DFT results

Within DFT (r2SCAN), KNaHfS<sub>3</sub> in C2/m, #12 is found to have a volume of 23 Å³ per atom. Within DFT (r2SCAN), W<sub>2</sub>RhB<sub>2</sub> in P4/mbm, #127 is found to have a volume of 11 Å³ per atom. CoRhPd<sub>2</sub>As<sub>2</sub> in P-4m2, #115 was studied in DFT (r2SCAN), where its volume equals 15 Å³ per atom. Within DFT (r2SCAN), Rb<sub>3</sub>TlIn<sub>2</sub>O<sub>6</sub> in C2/m, #12 is found to have a volume of 16 Å³ per atom. Within r2SCAN+rVV10, C<sub>7</sub>H<sub>8</sub>N<sub>2</sub>O<sub>4</sub> in P-1, #2 is found to have a volume of 9 Å³ per atom. When C7H8N2O4 (P-1) is measured, the volume is 9.98 Å³/atom (294 K, diffraction). Within DFT (r2SCAN), ordered Ba<sub>0.5</sub>Ca<sub>0.5</sub>Nb<sub>2</sub>O<sub>6</sub> in P4/mmm, #123 is found to have a volume of 14 Å³ per atom. ZrW<sub>14</sub>Mo in Cmmm, #65 was studied in DFT (r2SCAN), where its volume equals 16 Å³ per atom. Within r2SCAN+rVV10, TlS in R-3m, #166 is found to have a volume of 25 Å³ per atom. Experiment gives TlS (I4/mcm) a volume of 25.76 Å³/atom (diffraction).